First-principles data

ZnSO4·7H2O in P212121 by r2SCAN+rVV10 => bulk modulus B 29 GPa
FeV2O4 in Fd-3m by r2SCAN+D4 => ΔE_f -2.36 eV atom⁻¹
spinel cadmium indium oxide by vdW-DF2 => lattice constant a 9.479 angstrom [measured: a = 9.167 Å (spinel)]
sillenite-type Bi12GeO20, on the r2SCAN structure by DD-r2SCANH with spin-orbit coupling => calculated smallest direct band-gap energy E_g,dir 4.04 eV
chromous fluoride (CrF2) in P21/c, no. 14 by RPBE => lattice constant a 3.997 angstrom, b-axis length 4.813 angstrom, c 5.575 angstrom, lattice angle β 118.47 ° [measured: a = 3.513, b = 4.713, c = 5.565 Å (293 K, powder XRD, on the paper's own axes)]
2H-stannic sulfide by BLYP (remark: it relaxed far from the starting structure; from a calculation that gave no moduli) => c11 56.6 GPa, c12 14.6 GPa, c13 0.0 GPa, c33 0.1 GPa, c44 0.1 GPa, c66 21.0 GPa [measured: C33 = 39 GPa (2H (also labelled 1T), trigonal berndtite, single crystal, 295 K, rho*v_L^2 from time-domain Brillouin scattering velocity)]
graphite (carbon) in P63/mmc, no. 194 by PBE0 (remark: it relaxed far from the starting structure) => lattice constant a 2.449 angstrom, c 8.318 angstrom [measured: a = 2.47, c = 6.724 Å (2H graphite, X-ray powder diffraction)]
spinel zinc thiochromite in Fd-3m, no. 227 by MS2 => spin moment per Cr atom 2.63 μB
protonated trititanate (Ti3O5(OH)2) in C2/m, no. 12 by GGA-PBE => ΔE_f -2.48 eV atom⁻¹
Cu3SbSe4 in I-42m by optB88-vdW => lattice constant a 5.725 angstrom, c 11.428 angstrom [measured: a = 5.649, c = 11.247 Å (polycrystal, 98.1% dense, X-ray diffraction)]
rock salt lead monoselenide in Fm-3m, no. 225 by AM05 => c33 132 GPa, c44 17.8 GPa, c66 17.8 GPa [measured: C44 = 16.42 GPa (rock salt, 195.8 K)]
bismuth zinc oxyborate (Bi2ZnB2O7) in Pba2, no. 32 by B3LYP => total (electronic + ionic) dielectric constant 21.6 [measured: static permittivity = 18.5 (orthorhombic, single crystal, 298 K, component eps22, constant stress)]
cobalt triphosphide skutterudite by vdW-DF-cx => ΔE_f -0.57 eV atom⁻¹ [measured: formation enthalpy = -65 kcal/mol (298 K)]
ZnCr2Se4 in Fd-3m by HSE06+D3 (remark: D3 may have made this false) => magnetic moment per atom 0.86 μ_B/atom [measured: saturation moment per atom = 0.8571 μB (spinel, 2 K, magnetisation)]
CdSc2S4 thiospinel by rev-vdW-DF2 => V/N 22.1 Å3/atom
L12 uranium trialuminide by GGA-PBE => V/N 19.5 Å3/atom [measured: volume = 19.23 Å³/atom (diffraction)]
rhombohedral diantimony tritelluride in R-3m, no. 166 by r²SCAN => V/N 34.8 Å3/atom [measured: volume = 31.24 Å³/atom (diffraction)]
zircon-type yttrium vanadate by RPBE => NAC-corrected ω_max at Γ 908 1/cm
chalcopyrite silver gallium disulfide by r2SCAN+D4 => bulk modulus B 71 GPa [measured: bulk modulus = 72.2 GPa (average of published measurements)]
RbCuZrS3 in Cmcm, on the r2SCAN structure by DD-RSH-CAM with spin-orbit coupling => calculated energy band gap 1.95 eV [measured: band gap = 1.44 eV (diffuse reflectance)]
brown phase BaNd2CuO5 by B3LYP => total (electronic + ionic) dielectric constant 25.0 [measured: static permittivity = 17.6 (ceramic, microwave frequency)]
tetragonal thallium monoselenide by HSE => Debye temperature (Θ_D) 129 K [measured: Debye temperature = 180 K (tetragonal)]
CuNb3O8 in P21/c, no. 14, on the r2SCAN structure by DD-RSH-CAM with spin-orbit coupling => calculated energy band gap 2.51 eV [measured: band gap = 1.27 eV (powder, optical absorption edge)]
dirhodium trisulfide (Rh2S3) in Pbcn, no. 60, on the r2SCAN structure by PBEsol with ACBN0's U's => calculated energy band gap 0.47 eV [measured: band gap = 0.8 eV (300 K, thermal activation)]
lead hexaferrite (PbFe12O19) by MS2 => V/N 9.2 Å3/atom [measured: volume = 10.44 Å³/atom (diffraction)]
θ-Fe4Al13 in C2/m by LAK (remark: in its own antiferromagnetic order) => magnetic moment per atom 0.00 μ_B/atom
MnP-type rhodium monogermanide by AM05 => V/N 14.7 Å3/atom [measured: volume = 15.01 Å³/atom (diffraction)]
rock salt columbium carbide by vdW-DF2 (remark: the same as without the splitting, since it is a metal in vdW-DF2) => NAC-corrected ω_max at Γ 458 1/cm
lithium calcium aluminium fluoride (LiCAF) by RPBE => effective isotropic shear modulus μ 32.4 GPa, isotropic modulus of elasticity E 82.0 GPa, polycrystalline Poisson's ratio ν 0.264, c11 100 GPa, c12 34.7 GPa, c13 39.3 GPa [measured: Young's modulus = 110 GPa (single crystal)]
strontium dinitrate (Sr(NO3)2) in Pa-3, no. 205 by r2SCAN0 => clamped-ion dielectric permittivity ε(∞) 2.36 [measured: electronic permittivity = 2.46]
RbInS2 in C2/c, on the r2SCAN+rVV10 structure by G₀W₀@r2SCAN, plus r2SCAN's shift by spin-orbit coupling => calculated smallest direct band-gap energy E_g,dir 3.93 eV
zircon-type neodymium orthovanadate by vdW-DF2 (remark: without LO-TO splitting) => highest optical phonon frequency at Γ 835 1/cm [measured: highest zone-centre phonon = 871 cm⁻¹ (Raman)]